DFT results

CsIO3 in R3m by revPBE → a-axis length 6.955 Å, c-axis length 9.156 Å [experiment: a = 6.605 Å]